First-principles data

* plutonium trioxide (PuO₃) [No. 221]: r2SCAN+U volume 17.1 A^3/atom
* barium gold phosphide Ba₆AuP₃ [No. 11]: r2SCAN+rVV10 volume 38.6 A^3/atom
* InAu₂Ag₂MgSc₂ [No. 115]: DFT-r2SCAN volume 18.8 A^3/atom
* calcium zinc oxide CaZn₃O₄ [No. 38]: DFT-r2SCAN volume 12.5 A^3/atom
* intermetallic VRu₄Ga₃ [No. 139]: DFT-r2SCAN volume 13.4 A^3/atom
* TbTmO2(OH)2 [Pm]: DFT-r2SCAN volume 10.8 A^3/atom
* intermetallic Pt₄CuGa [No. 12]: DFT-r2SCAN volume 14.4 A^3/atom
* LT-magnesium nickel hydride: DFT-r2SCAN volume 9.5 A^3/atom [experiment: Mg2NiH4 (C2/m): volume 9.81 Å³/atom (diffraction)]
* LaMgSn2 [I-42m]: DFT-r2SCAN volume 27.5 A^3/atom
* lanthanum copper silicide La₁₁Cu₄Si₆ [No. 12]: DFT-r2SCAN volume 26.5 A^3/atom
* cesium sodium calcium bromide Cs₂NaCaBr₅ [No. 36]: r2SCAN+rVV10 volume 36.1 A^3/atom
* FePd2Te6 [C2/m]: r2SCAN+rVV10 volume 24.6 A^3/atom